HSE06+D3 run on hexagonal LaHBr2 (space group P63/mmc, #194) finished: magnetization M = 0.00 μB/atom
DD-r²SCANH run on monoclinic NaMg(SO4)F (space group C2/c, #15) finished: calculated band gap = 10.84 eV
r2SCAN run on monoclinic NaLi2Fe3O6 (space group C2/m, #12) finished: maximum local moment m_max = 3.86 μ_B, saturation magnetization = 0.00 T, FM stabilisation energy against the most favourable competing order = -146 meV per magnetic atom
r2SCAN run on tetragonal UTaTe8 (space group P4/mcc, #124) finished: V/N = 32.4 Å^3/atom
r2SCAN run on rhombohedral Ni3Be2Sb2 (space group R-3m, #166) finished: D_calc = 7.00 g/cm3, decomposition energy ΔEd (compound minus competing phases) = 64 meV per atom, energy of cohesion = 4.09 eV atom⁻¹, DOS at the Fermi level = 0.28 per eV per atom
PBE run on tetragonal YOI (space group P4/nmm, #129) finished: enthalpy of formation = -2.73 eV atom⁻¹
r2SCAN run on hexagonal MnBe3 (space group P63/mmc, #194) finished: V/N = 9.0 Å^3/atom
r2SCAN run on Be2(BO3)Br (space group R-3c) finished: magnetization M = 0.00 μB/atom
HSE06 run on triclinic Rb2AgPS4 (space group P-1, #2) finished: calculated band gap = 3.45 eV [experimental value: band gap 2.6 eV (298 K, diffuse reflectance)]
r2SCAN run on orthorhombic Cs2PaF7 (space group Pmmn, #59) finished: magnetization M = 0.00 μB/atom
r²SCAN+rVV10 run on orthorhombic Li5AgS3 (space group Imm2, #44) finished: D_calc = 2.76 g/cm3, decomposition energy ΔEd (compound minus competing phases) = 16 meV per atom, energy of cohesion = 3.54 eV atom⁻¹
r2SCAN run on cubic double perovskite Sr2CoIrO6 finished: V/N = 12.1 Å^3/atom
PBE run on Li3Hg (space group Fm-3m) finished: enthalpy of formation = -0.29 eV atom⁻¹
r2SCAN run on monoclinic InGa3Te6 (space group Cm, #8) finished: calculated band gap = 0.64 eV
r2SCAN run on rhombohedral Li4LaNi2N3 (space group R-3m, #166) finished: enthalpy of formation = -0.61 eV atom⁻¹
r²SCAN+rVV10 run on orthorhombic BaCuInSeS2 (space group Cmcm, #63) finished: enthalpy of formation = -1.17 eV atom⁻¹